- tetragonal TaSi2 [I4/mmm]: GGA-PBE density 8.864 g/cm³, mean distance to the nearest neighbour 2.691 Å, lattice constant a 3.288 Å, lattice constant c 8.216 Å, mean distance from the Ta site to its 10 nearest neighbours 2.709 Å [measured: TaSi2 (hexagonal, P6222): density 9.14 g/cm³ (theoretical density)]
- trigonal Zr2CN [P-3m1]: PET-MAD-S 1.6 (machine-learned potential) (remark: without LO-TO splitting) highest zone-center phonon frequency 673 cm⁻¹
- monoclinic ordered Hf0.5Ti0.5S2 [P2/m]: SevenNet-0+D3(BJ) (machine-learned potential) formation energy -1.53 eV per atom
- orthorhombic WTiO5 [Amm2], ε_biax = +1.2% in the (010) plane: GGA-PBE lattice constant a 3.832 Å, lattice constant b 3.801 Å, lattice constant c 13.00 Å, density 5.467 g/cm³, mean distance to the nearest neighbour 1.905 Å, shortest distance from W to its first shell of neighbours 1.824 Å
- NaNdZr2O6 [Fm-3m]: LAK net magnetic moment 0.30 μB per atom
- tetragonal SnHfSr2O6 [P4/mmm]: MACE-MPA-0+D3(BJ) (machine-learned potential) formation energy -3.05 eV per atom
- trigonal Ga3Ni2 [P-3m1]: PET-OMat-S (machine-learned potential) formation energy -0.40 eV per atom
- LiAlTe2 [R3m]: rev-vdW-DF2 (remark: doubtful: the gap is so narrow that the bands may be inverted) mean electron effective mass 0.13 electron masses
- ZrTiCu2 [Amm2]: GGA-PBEsol formation energy -0.07 eV per atom
- ZrS2 [I-42d]: MACE-MPA-0 (machine-learned potential) bulk modulus 13 GPa [measured: ZrS2 (P-3m1): bulk modulus 32.7 GPa (powder, synchrotron XRD without pressure medium)]
- hcp Rh, under uniaxial strain of +2.4% in the [11-20] direction: MEAM (force field) volume 13.9 Å³ per atom [measured: unstrained Rh (Fm-3m): volume 13.75 Å³/atom (diffraction)]
- trigonal TaMoW2N4 [P3m1], under uniaxial strain of -2.4% in the [1-100] direction: SevenNet-l3i5 (machine-learned potential) energy relative to the unstrained cell 5.651 meV/atom, uniaxial stress, positive in tension -7.257 GPa
- rutile SnO2 [P42/mnm], -1% biaxial strain in the (001) plane: GLLB-SC mean electron effective mass 0.23 electron masses [measured: unstrained SnO2 (P42/mnm): electron mass 0.3 m_e (density-of-states)]
- trigonal Sn3HfSe8 [P-3m1], ε_biax = -3.6% in the (0001) plane: PBE+D3(BJ) lattice constant a 7.362 Å, lattice constant c 6.223 Å, density 6.630 g/cm³, mean distance to the nearest neighbour 2.669 Å, shortest distance from Sn to its first shell of neighbours 2.677 Å, longest distance from Sn to its first shell of neighbours 2.711 Å
- PtAuSn8 [C222], +2.4% biaxial strain in the (010) plane: PBE+SOC (remark: doubtful) density of states within about 0.2 eV of the Fermi level 0.468 states/eV per atom
- GeTe, two-dimensional (2D) nanosheet: GGA-PBE electron affinity 3.36 eV